Calculated properties

PBE+D3 gives kieserite-type FeSO$_{4}$·H$_{2}$O (remark: D3 may have made this false) an isotropic shear modulus of 24.9 GPa, an isotropic Young's modulus of 64.2 GPa, an isotropic Poisson's ratio of 0.290, an elastic constant C11 of 123 GPa, an elastic constant C12 of 57.6 GPa and an elastic constant C13 of 31.7 GPa.
DFT-PBE gives pyrope (Al$_{2}$Mg$_{3}$Si$_{3}$O$_{12}$) an isotropic shear modulus of 81.7 GPa, an isotropic Young's modulus of 209 GPa, an isotropic Poisson's ratio of 0.277, an elastic constant C11 of 267 GPa, an elastic constant C12 of 100 GPa and an elastic constant C13 of 100 GPa. When it is measured, the shear modulus is 92 GPa (pyrope garnet), the Poisson's ratio is 0.274 (295 K, Voigt-Reuss-Hill average of measured elastic constants), the C11 is 295 GPa (pyrope, garnet, single crystal, 298 K) and the C12 is 111.1 GPa (single crystal, Brillouin spectroscopy).
vdW-DF-cx gives MAX-phase V$_{2}$GeC an isotropic shear modulus of 109 GPa, an isotropic Young's modulus of 275 GPa, an isotropic Poisson's ratio of 0.265, an elastic constant C11 of 305 GPa, an elastic constant C12 of 133 GPa and an elastic constant C13 of 145 GPa.
SCAN predicts that Cs2AgBiBr6 in Fm-3m has an isotropic shear modulus of 10.0 GPa, an isotropic Young's modulus of 26.6 GPa, an isotropic Poisson's ratio of 0.329, an elastic constant C11 of 43.7 GPa, an elastic constant C12 of 17.0 GPa and an elastic constant C13 of 17.0 GPa. In experiments on it, the Young's modulus is 22.6 GPa, the C11 is 40.2 GPa (single crystal, 293 K, Brillouin light scattering) and the C12 is 17.6 GPa (by inelastic x-ray scattering, on a single crystal).